DFT results

At the PET-OMat-S (machine-learned potential) level, hexagonal CN5Nb6 (space group P-6m2) (remark: without LO-TO splitting) shows a highest Γ-point phonon frequency of 667 cm-1.
At the PET-OMat-S (machine-learned potential) level, hexagonal Ir3V (space group P63/mmc) (remark: without LO-TO splitting) shows a highest Γ-point phonon frequency of 242 cm-1.
According to DFT-PBEsol, orthorhombic Pb3SSe2SnTe (space group Pmm2) (remark: without LO-TO splitting) has a highest Γ-point phonon frequency of 179 cm-1.
According to DFT-r2SCAN, tetragonal Cs2HgSe4Si (space group I-4) (remark: without LO-TO splitting) has a highest Γ-point phonon frequency of 396 cm-1.
At the DFT-PBEsol level, GaN ((11-20) plane strained biaxially by +1%) (remark: without LO-TO splitting) shows a highest Γ-point phonon frequency of 663 cm-1. Experimentally, unstrained GaN (P63mc) has a highest zone-centre phonon of 692 cm⁻¹ (300 K, inelastic x-ray scattering).
At the rVV10 level, tetragonal Bi2Cu2O2SSe (space group P4mm) (uniaxially strained by +1.2% along [001]) (remark: without LO-TO splitting) shows a highest Γ-point phonon frequency of 412 cm-1.
According to DFT-r2SCAN, Ba2CrSbO6 (space group Fm-3m) (+0.75% biaxial strain in the (111) plane) (remark: without LO-TO splitting) has a highest Γ-point phonon frequency of 730 cm-1.
At the DFT-PBEsol level, tetragonal Cd3Mg2SeTe4 (space group I-4m2) (at 2 GPa) (remark: without LO-TO splitting) shows a highest Γ-point phonon frequency of 277 cm-1.
At the SG4 level, orthorhombic BaF4Sn (space group Amm2) (in the BaGeF4 lattice) (remark: without LO-TO splitting) shows a highest Γ-point phonon frequency of 357 cm-1. Measurements on BaF4Sn (P4/nmm) find a highest zone-centre phonon of 467 cm⁻¹ (powder, Raman at ambient pressure).
According to DFT-PBEsol, tetragonal Au4Bi2PSb (space group I-4) (remark: without LO-TO splitting) has a highest Γ-point phonon frequency of 420 cm-1.
According to DFT-r2SCAN, rhombohedral BaO6S2Sr (space group R-3) (in the BaSrSe2O6 lattice) (remark: without LO-TO splitting) has a highest Γ-point phonon frequency of 935 cm-1.
At the MACE-MPA-0 (machine-learned potential) level, trigonal C2NbTaW2 (space group P3m1) (remark: without LO-TO splitting) shows a highest Γ-point phonon frequency of 489 cm-1.
At the DFT-r2SCAN level, cubic F6MnRb2Ta (space group Fm-3m) (remark: without LO-TO splitting) shows a highest Γ-point phonon frequency of 483 cm-1.
According to DFT-HSE06, rhombohedral Ba2GeMg3 (space group R-3m) (remark: without LO-TO splitting) has a highest Γ-point phonon frequency of 268 cm-1.
At the PET-OMAD-S (machine-learned potential) level, trigonal Bi2Hf3P2Ti (space group P3m1) (remark: without LO-TO splitting) shows a highest Γ-point phonon frequency of 392 cm-1.
At the DFT-PBEsol level, triclinic CdSSe2TeZn3 (space group P1) (uniaxially strained by -0.8% along [001]) (remark: without LO-TO splitting) shows a highest Γ-point phonon frequency of 293 cm-1.
At the PET-MAD-S 1.6 (machine-learned potential) level, orthorhombic Al5Ru3 (space group Pmm2) (remark: without LO-TO splitting) shows a highest Γ-point phonon frequency of 416 cm-1.
According to DFT-r2SCAN, Cu2HgGeSSe3 (space group Cm) (at 2 GPa) (remark: without LO-TO splitting) has a highest Γ-point phonon frequency of 351 cm-1.
At the MACE-MPA-0 (machine-learned potential) level, tetragonal InIrRhTa (space group I-4m2) (remark: without LO-TO splitting) shows a highest Γ-point phonon frequency of 191 cm-1.
According to DFT-r2SCAN, C15 NbCr2 (space group Fd-3m) (+2.4% uniaxial strain along [110]) (remark: without LO-TO splitting) has a highest Γ-point phonon frequency of 403 cm-1.
At the DFT-HSE06 level, monoclinic AlBaN3Si (space group P21) (remark: without LO-TO splitting) shows a highest Γ-point phonon frequency of 952 cm-1.
According to DFT-r2SCAN, FeSi-type GeRu (uniaxially strained by +0.5% along [110]) (remark: without LO-TO splitting) has a highest Γ-point phonon frequency of 299 cm-1.
At the DFT-PBEsol level, MgCd3S2Se2 (space group R3m) (+1% biaxial strain in the (0001) plane) (remark: without LO-TO splitting) shows a highest Γ-point phonon frequency of 292 cm-1.
At the DFT-HSE06 level, monoclinic AgAuO4Sr2 (space group C2/m) (remark: without LO-TO splitting) shows a highest Γ-point phonon frequency of 588 cm-1.